Calculated properties

With r²SCAN, we obtain for LiBaAlF6 (P-31c, trigonal) an atomic volume of 14.0 Å³/atom. Measurements on LiBaAlF6 (P21/c) find a volume of 12.84 Å³/atom (296 K, diffraction).